1. TiO(SO4)·H2O [P-1, triclinic]: DFT-HSE06 computed minimum direct energy gap 4.73 eV
2. CsLuO2 [P63/mmc, hexagonal]: DFT-r2SCAN computed minimum direct energy gap 3.36 eV
3. Sr4PdSe3 [P-6m2]: DFT-HSE06 computed minimum direct energy gap 0.44 eV, computed energy gap including spin-orbit interaction 0.33 eV
4. vanadium(II) phosphate [Pmna, orthorhombic]: r2SCAN+U computed minimum direct energy gap 2.72 eV
5. osmium disilicide [Cmce, orthorhombic]: DFT-r2SCAN computed minimum direct energy gap 1.21 eV
6. half-Heusler ScPtSb: DFT-HSE06 computed minimum direct energy gap 1.31 eV, computed energy gap including spin-orbit interaction 0.78 eV
7. La3WO6Cl3 [P63/m, hexagonal]: DFT-HSE06 computed minimum direct energy gap 4.54 eV; vs experimental value: optical gap = 3.84 eV (powder, diffuse reflectance)
8. BaBi2Ru8O24 [R-3, rhombohedral]: DFT-HSE06 computed minimum direct energy gap 1.98 eV